| crystal | space group | system | functional | remark | ΔE_f [eV per atom] | measured |
|---|---|---|---|---|---|---|
| NiCuCoRh | C2 | - | r2SCAN | doubtful: it includes the strain energy of another functional's geometry | 0.07 | - |
| VSrBO4 | Ccc2 | - | PBE+U | - | -2.89 | - |
| AgGaTi2O6 | P4/mmm | - | PBEsol | - | -1.88 | - |
| VSeTe | R3m | - | PBE | doubtful: it includes the strain energy of another functional's geometry | -0.47 | - |
| ordered Hf0.5Zr0.5ReSi | Amm2 | - | r2SCAN | doubtful: it includes the strain energy of another functional's geometry | -0.85 | - |
| nickel monoarsenide (NiAs) | P6_3/mmc | initially wurtzite | PBEsol | doubtful: it includes the strain energy of another functional's geometry | 0.00 | NiAs (hexagonal, P63/mmc): formation enthalpy -72 kJ/mol (298 K) |
| ordered ZrS1.5Se0.5 | P3m1 | - | vdW-DF-cx | doubtful: it includes the strain energy of another functional's geometry | -1.77 | - |
| AlB3N4 | Pmm2 | - | LDA | - | -1.28 | - |
| NiCoSi | Amm2 | - | r2SCAN | doubtful: it includes the strain energy of another functional's geometry | -0.35 | - |
| InGaMgO4 | Imma | - | PBEsol | - | -2.08 | - |
| AlTaO4 | C2/c | - | PBEsol | - | -2.99 | - |
| Mo2CuCo | P3m1 | - | MACE-MPA-0 (machine-learned potential) | - | 0.31 | - |
| Ge2Sb2Se2Te3 | Cm | - | vdW-DF-cx | doubtful: it includes the strain energy of another functional's geometry | -0.10 | - |
| M'-yttrium orthotantalate | - | - | LDA | doubtful: it includes the strain energy of another functional's geometry | -3.68 | formation enthalpy -2067 kJ/mol, or -3.571 eV/atom (M' monoclinic, powder, 298 K, oxide melt solution calorimetry with literature oxide enthalpies) |
| Al2NP | R3m | - | PBE+D3(BJ) | - | -0.71 | - |
| ordered HfGe0.5Si0.5O4 | I-4m2 | - | r2SCAN | doubtful: it includes the strain energy of another functional's geometry | -3.19 | - |
| Sc2Ge2Se5 | P-3m1 | - | RPBE | doubtful: it includes the strain energy of another functional's geometry | -0.91 | - |
| Ga5InN3Sb3 | Cm | - | LDA | - | -0.14 | - |
| PdPtFeMn | Pmmm | - | PBE | not the ground state; doubtful: it includes the strain energy of another functional's geometry | -0.12 | - |
| manganese monoarsenide (MnAs) | P6_3/mmc | initially wurtzite | LDA | not the ground state | 0.22 | formation enthalpy -57.3 kJ/mol (kaneite, single crystal, 298.15 K) |
| HfZr3S8 | C222 | - | LDA | - | -1.59 | - |
| AlBiSe2Te | R3m | - | LDA | - | -0.42 | - |
| Cu2LaBaO6 | P4/mmm | - | r2SCAN | - | -1.90 | - |
| Cd2HgTe3 | I-4m2 | - | PET-OMat-S (machine-learned potential) | - | -0.36 | - |